Computed values

Calculations on Pb2CdSnTe4 [R3m] with r2SCAN meta-GGA yield a volume of 32.5 Å³ per atom.

With DFT (PBEsol), we obtain for PdRuY2Zn [Imm2] a formation energy of -0.57 eV per atom.

With DFT (PBEsol), we obtain for CdHgTe4Zn2 [P-4m2] (remark: doubtful) a lattice thermal conductivity along the c axis at 300 K of 1.776 W/(m K).

Calculations on ordered Cd0.25Zn0.75Te [R3m] with DFT (PBEsol) yield a lattice constant a of 4.356 Å, a lattice constant c of 42.94 Å, a density of 5.782 g/cm³, a mean distance to the nearest neighbour of 2.646 Å, a shortest distance from Zn to its first shell of neighbours of 2.621 Å and a longest distance from Zn to its first shell of neighbours of 2.652 Å.

Calculations on Ag5Al4La2Pt [Cmmm] with HSE06 hybrid DFT yield a formation energy of -0.45 eV per atom.

With HSE06 hybrid DFT, we obtain for PbLa2SnO6 [R3] a volume of 16.3 Å³ per atom.

With r2SCAN meta-GGA, we obtain for Ti2Pt2Ni2InAl [P-4m2] (-1% uniaxial strain along [001]) (remark: without LO-TO splitting) a highest zone-center phonon frequency of 323 cm⁻¹.

With rMS-RPBEl, we obtain for BaF6MnZn [P312] a formation energy of -2.76 eV per atom.

Calculations on Pt2S4Se2Sn [P3m1] (-3% axial strain in the [1-100] direction) with HSE06+D3(BJ) yield a calculated band gap of 0.69 eV.

Calculations on AgBi3S6 [P-1] (-0.8% axial strain in the [010] direction) with DFT (PBEsol) (remark: without LO-TO splitting) yield a highest zone-center phonon frequency of 337 cm⁻¹.

Calculations on Mg2O4Si [P-3m1] (+3.6% axial strain in the [11-20] direction) with r2SCAN+D4 yield a calculated smallest direct gap of 5.508 eV. In the lab, unstrained Mg2O4Si (forsterite, Pnma) shows an optical gap of 7.5 eV (single crystal, onset of absorption, possibly excitonic, band gap may be higher, optical transmission).

With AM05, we obtain for GeN4Y2Zn [I-4] (remark: doubtful) a hole mass (harmonic mean over directions) of 2.138 m_e.

Calculations on Fe7Ga [I4/mmm] ((110) biaxial strain, ε = +3%) with DFT (PBEsol) (remark: without LO-TO splitting) yield a highest zone-center phonon frequency of 304 cm⁻¹.

Calculations on BCCuY [P4/nmm] with HSE06 hybrid DFT yield an elastic constant C33 of 244.3 GPa, an elastic constant C44 of 70.18 GPa, a Poisson's ratio (Hill average) of 0.245, a longitudinal speed of sound in a polycrystal of 6.545 km/s, a transverse speed of sound in a polycrystal of 3.806 km/s and an elastic Debye temperature of 539.1 K.

Calculations on CHfNNb [Pmma] with r2SCAN meta-GGA yield a formation energy of -1.12 eV per atom.

Calculations on ordered PbS0.5Se0.5 [C2/m] ((001) biaxial strain, ε = -3%) with PET-OMAD-S (machine-learned potential) yield a volume of 26.2 Å³ per atom.

Calculations on Sc5In [P-62m] with r2SCAN meta-GGA yield a formation energy of -0.17 eV per atom.

With PET-OMat-S (machine-learned potential), we obtain for AlInS3Se3Zn3 [P1] a transverse speed of sound in a polycrystal of 2.349 km/s and an elastic Debye temperature of 269.5 K.

Calculations on CuNiSb2 [P-3m1] ((11-20) biaxial strain, ε = +1%) with CHGNet 0.3.0 (machine-learned potential) yield a lowest optical phonon at the zone centre (negative if imaginary) of 50.42 cm⁻¹.

Calculations on Ge2Pt2Y [I4/mmm] with DFT (PBEsol) (remark: without LO-TO splitting) yield a highest zone-center phonon frequency of 276 cm⁻¹.

Calculations on Au2CuMg3 [Cmmm] (cell parameters taken from Mg3Ir2Cu) with vdW-DF-cx yield a density of states within about 0.2 eV of the Fermi level of 0.253 states/eV per atom.

Calculations on GaIn3Sc4Sr4 [I4mm] (+1% axial strain in the [110] direction) with r2SCAN meta-GGA yield a volume of 31.7 Å³ per atom.

With r2SCAN meta-GGA, we obtain for C38-type AlGeMn ((110) biaxial strain, ε = +1%) a density of states within about 0.2 eV of the Fermi level of 0.340 states/eV per atom, a spin polarisation near the Fermi level of 46.88 %, a largest spin moment on one atom of 2.663 μB, an energy relative to the unstrained cell of 2.732 meV/atom and a mean in-plane stress, positive in tension of 2.672 GPa. In experiments on unstrained AlGeMn (Cu2Sb type, P4/nmm), the ordered moment is 1.7 μB (for Mn, M(I) site).

With DFT (PBEsol), we obtain for tetragonal S2Si ((001) biaxial strain, ε = -1.6%) (remark: without LO-TO splitting) a highest zone-center phonon frequency of 540 cm⁻¹. When unstrained S2Si (bulk chain structure of edge-sharing tetrahedra, Ibam) is measured, the highest zone-centre phonon is 630 cm⁻¹ (Raman).

Calculations on MgO4Te [I-4] (cell parameters taken from MgSeO4) with HSE06+BSE yield a binding energy of the lowest direct exciton of 2.691 eV and an energy of the lowest bright exciton of 3.327 eV.

With HSEsol, we obtain for AsCaGeRu2 [I4mm] a volume of 17.4 Å³ per atom.

Calculations on BN2Na2Rb [I4/mmm] with r2SCAN meta-GGA (remark: doubtful) yield a hole mass (harmonic mean over directions) of 2.422 m_e.

With r2SCAN meta-GGA, we obtain for AsCaK [P4/nmm] a formation energy of -1.04 eV per atom.

Calculations on MgCd3HgS5 [R3m] with DFT (PBEsol) yield an elastic Debye temperature of 216.9 K.

With DFT (PBEsol), we obtain for ordered ZrAl0.5In0.5 [I4/mmm] a lowest optical phonon at the zone centre (negative if imaginary) of 127.4 cm⁻¹, a resistivity from phonons at 300 K (in the basal plane) of 17.05 μΩ cm, a resistivity from phonons at 300 K (along c) of 47.65 μΩ cm, an electron-phonon coupling constant λ of 0.394 and an electrons' mean free path at 300 K of 6.748 nm.

Calculations on AuBiOSe [Cmme] with r2SCAN meta-GGA yield a volume of 19.6 Å³ per atom.

With HSE12, we obtain for KRhSe2 [R3m] (-1.5% biaxial strain in the (0001) plane) (remark: without LO-TO splitting) a highest zone-center phonon frequency of 259 cm⁻¹.